Calculated properties

Ag$_3$Zr$_2$ (P4/nmm), (100) in-plane biaxial strain of +1% / HSE06 hybrid DFT / volume: 20 Å³/atom
CuFMgTe (P4/nmm) / DFT (PBEsol) / volume: 16 Å³/atom
mohite (Cu$_2$S$_3$Sn), uniaxial [001] strain of +0.5% / HISS / volume: 20 Å³/atom [measured: unstrained Cu2S3Sn (Cc): volume = 20.11 Å³/atom (diffraction)]
AlAs$_3$GaIn$_2$P (Cm) / HSE06 hybrid DFT / volume: 25 Å³/atom